Calculated properties

LiTi3N4 [Cmmm, orthorhombic] by DFT-r2SCAN => magnetization M 0.00 Bohr magnetons per atom
CrSi2 [I4/mmm, tetragonal] by Boltzmann transport at a constant relaxation time (r2SCAN's bands fitted to HSE06's, with spin-orbit coupling) => constant-relaxation-time thermoelectric power for 10²⁰ holes/cm³ at 600 K 132 μV/K, p-type power factor anisotropy at 600 K (best-axis peak over worst-axis value at the same doping) 32.2, n-type Fermi surface complexity factor Nv*K* at 10²⁰ cm⁻³ and 600 K 1.4, p-type Nv*K* at 600 K and a carrier density of 10²⁰ cm⁻³ 2.9
La3Cu2GaO9 [P-3c1, trigonal] by r2SCAN+U => average volume per atom 11.7 Å³ per atom
MgVO3 [Pnma, orthorhombic] by r2SCAN+U (remark: without LO-TO splitting) => maximum zone-center phonon frequency (no LO-TO splitting) 759 cm-1
AcAlO3 [Pm-3m, cubic], temperature: 300 by DFT-HSE06 => lattice thermal conductivity along the most conductive direction at room temperature from the Boltzmann transport equation with HSE06 15.09 W/m-K, average isotopically pure lattice thermal conductivity at room temperature (BTE, HSE06) 15.11 W/m-K, 4ph share of the total scattering rate of heat-carrying phonons at room temperature (HSE06 phonon BTE) 5.4 %, HSE06 BTE mean free path Λ50 at 50% thermal conductivity accumulation at room temperature 15.0 nm, BTE-calculated a-axis lattice thermal conductivity κL at room temperature at the HSE06 level 15.09 W/m-K, HSE06 phonon thermal conductivity in the b direction at room temperature from Boltzmann transport theory 15.09 W/m-K
CdAl2S4 [Cmcm, orthorhombic] by DFT-r2SCAN => average volume per atom 23.5 Å³ per atom; vs lab value: CdAl2S4 (I-4): volume 22.82 Å³/atom (diffraction)
ZnPd3O7 [P-1, triclinic] by DFT-r2SCAN => K0 107 GPa
DyAlB4 [Pbam, orthorhombic] by DFT-r2SCAN => mass density 6.34 g/cm^3, energy relative to competing phases 8 meV atom⁻¹, electronic DOS g(EF) 0.12 per eV per atom
Mn7Ni4Al5 [P4mm, tetragonal] by DFT-r2SCAN (remark: metallic, and in good metals electrons carry most of the heat) => Debye average elastic wave velocity (vm) 3.85 km s⁻¹, maximum speed of sound in any direction 6.45 km s⁻¹, lowest elastic wave velocity along any direction 2.47 km s⁻¹, polycrystalline acoustic impedance 35.7 MRayl, minimum lattice thermal conductivity at room temperature (Cahill model) 1.12 W/m-K
FeRh15O24 [P1, triclinic], gap: HSE06, wavelength: 365, period: 100, width: 30, height: 150 by Meep, on r2SCAN+U with the gap of HSE06 => WGP extinction ratio at 365 nm 41.1 dB, optical transmission through the wire-grid polarizer (WGP) at 365 nm 58 %
Cu2SiTe3 [Cc, monoclinic], temperature: 900, bands: hse06, carriers: electrons, doping: 19 by r2SCAN's bands fitted to HSE06's (with spin-orbit coupling) => Eg of the adopted band structure in HSE06 with spin-orbit interaction 0.83 eV
AlP(100) surface [P4_2/mnm, tetragonal] by r2SCAN+rVV10 => surface formation energy 0.82 J/m²
Ba6N2Se3 [R-3c, rhombohedral], temperature: 600, bands: hse06, carriers: holes, doping: 19 by strained cells' stresses (r2SCAN) => longitudinal modulus M passed to AMSET 68 GPa
Sr4Bi3I [Pm-3m] by r2SCAN+rVV10 => average volume per atom 38.9 Å³ per atom
CsAuSiP2 [Cmme] by DFT-r2SCAN => shear modulus 15 GPa, Young's modulus E 38 GPa
NbV3O10 [I4/mmm] by r2SCAN+rVV10 => mass density 3.93 g/cm^3, energy relative to competing phases 63 meV atom⁻¹, cohesion energy 6.14 eV per atom
Mg2Ni3O8 [C2/m, monoclinic] by perturbation theory (r2SCAN+U) => ε∞ used in AMSET 7.5
chalcopyrite BeSiN2 [I-42d], (112) surface by r2SCAN+rVV10 => surface formation energy 3.64 J/m²
Cd2Se3S [P21] by r2SCAN+rVV10 => magnetization M 0.00 Bohr magnetons per atom
Ni3ZnAlGe5 [Immm, orthorhombic] by DFT-PBEsol => average volume per atom 14.6 Å³ per atom
CaSiN2(110) surface [Pna2_1, orthorhombic] by DFT-r2SCAN (remark: may be polar) => surface formation energy 1.68 J/m²
popovite (Cu5O2(AsO4)2) by derived from displacements and Berry phases for the dielectric response (r2SCAN+U) => frequency of the softest polar mode 101 cm-1
PbMoO4 [I4_1/amd, tetragonal] by DFT-HSE06 => calculated VBM–CBM gap 3.97 eV
Ru2ZrSb [I4/mmm] by DFT-r2SCAN => formation energy per atom -0.49 eV per atom